With PBEsol, we obtain for AlNi [C2/m, #12] (-3% isotropic strain within the (001) plane) a DOS near EF (about ±0.2 eV) of 0.375 states/eV per atom, a strain energy per atom of 22.64 meV/atom and a mean in-plane stress (negative in compression) of -9.643 GPa.

Calculations on Fe₂AgGa₃ [P4/mmm, #123] (magnetic moments reversed on every other (110) plane) with EV93 yield a net spin moment of 0.00 μB per atom.

With MACE-MPA-0 (machine-learned potential), we obtain for RuNiPtTi [F-43m] a formation enthalpy of -0.30 eV per atom.

Calculations on Zn₃CdHfO₆ [R3m, #160] with r²SCAN-L (remark: doubtful: it includes the strain energy of another functional's geometry) yield a formation enthalpy of -1.77 eV per atom.

Calculations on Fe₃PdNi₁₂ [P4/mmm, #123] with EAM (force field) yield a K0 of 159 GPa.

With r2SCAN, we obtain for Fe₄Ir [I4/m, #87] a DOS near EF (about ±0.2 eV) of 0.508 states/eV per atom, an electron spin polarization in an energy window around EF of 11.12 % and a maximum site-projected spin moment of 2.795 μB.

With PBEsol, we obtain for ZrFeCo₄ [F-43m, #216] (-3.6% isotropic strain within the (001) plane) a cell volume per atom of 11.8 A^3/atom.

With HSE06, we obtain for monoclinic In₂Ge₂O₇ a lattice parameter a of 6.682 Å, a unit-cell parameter b of 8.847 Å, a c of 4.950 Å, a calculated density of 5.662 g/cc and a conventional-cell β of 102.6 deg. In the lab, it shows a = 6.647, b = 8.773, c = 4.918 Å (300 K, X-ray diffraction, on the paper's own axes).

Calculations on CaPb₂Te₃ [Immm, #71] (+1% strain along [010], no Poisson relaxation) with HSE06 yield a computed band gap Eg of 1.58 eV.

With mBEEF, we obtain for AgSbTe2 [Amm2] (on the lattice of AuSbTe2) a computed band gap Eg of 0.00 eV. Experiment gives unstrained AgSbTe2 (Fm-3m) a band gap of 0.01 eV (very narrow gap, indirect).

Calculations on C10H6Se2 [P-1] with rVV10 yield a CBM effective mass of 1.33 m_0.

Calculations on MgCd₂Zn₄Te₇ [R3m, #160] with AK13 yield a harmonic average of the effective mass of holes over crystal directions of 0.451 m_0.

With PBEsol, we obtain for LiCoN [Pmn2₁, #31] (+4.5% isotropic strain within the (010) plane) a cell volume per atom of 9.8 A^3/atom.

With r2SCAN, we obtain for CdZnTe2 [P-4m2] (+2% uniaxial strain along [110]) a CBM effective mass of 0.10 m_0.

Calculations on Cu3AsTe4 [Pm] with r2SCAN yield a calculated density of 6.034 g/cc, a mean nearest-neighbour (NN) spacing of 2.556 Å, a lattice parameter a of 6.970 Å, a unit-cell parameter b of 4.230 Å, a c of 7.242 Å and a conventional-cell β of 90.09 deg.

Calculations on GaAl4PAs4 [R3m] with SCAN yield a computed band gap Eg of 1.55 eV.